[r²SCAN+rVV10] W2TiMoTe8 [P-6m2], uniaxial strain ∥ [11-20]: +0.75%: length of lattice vector c = 28.20 Å, crystallographic density Dx = 8.060 g/cm3, mean nearest-neighbor separation = 2.734 Å, min. Te–1NN distance = 2.727 Å, distance from Te to its farthest first-shell neighbor = 2.753 Å, mean lateral strain ε_lat = -0.183 %
[HSE06] MgGeO3 ilmenite, (10-10) biaxial strain, ε = -1.5%: length of lattice vector c = 13.54 Å, crystallographic density Dx = 5.081 g/cm3, mean nearest-neighbor separation = 1.877 Å, min. Mg–1NN distance = 1.990 Å, distance from Mg to its farthest first-shell neighbor = 2.181 Å, out-of-plane strain ε⊥ for the (10-10) orientation = 0.967 %; vs expt.: unstrained MgGeO3 (R-3): a = 4.937, c = 13.741 Å (298 K, X-ray powder diffraction); unstrained MgGeO3 (ilmenite, R-3): density = 4.97 g/cm³
[HSE06] CuAlTe2 [I-42d], (100) biaxial strain, ε = +1.5%: length of lattice vector c = 12.19 Å, crystallographic density Dx = 5.121 g/cm3, mean nearest-neighbor separation = 2.625 Å, min. Te–1NN distance = 2.618 Å, distance from Te to its farthest first-shell neighbor = 2.644 Å, out-of-plane strain ε⊥ for the (100) orientation = -1.652 %; vs expt.: unstrained CuAlTe2 (I-42d): a = 5.96, c = 11.78 Å (experimental value quoted from Hahn et al.); unstrained CuAlTe2 (chalcopyrite, I-42d): density = 5.5 g/cm³
[r2SCAN] eta-Mn3N2 [I4/mmm], +3% biaxial strain in the (001) plane (remark: doubtful: two programs disagree under PBEsol): length of lattice vector c = 11.96 Å, out-of-plane strain ε⊥ for the (001) orientation = -0.813 %; vs expt.: unstrained Mn3N2 (I4/mmm): c = 12.131 Å (295 K, neutron powder diffraction)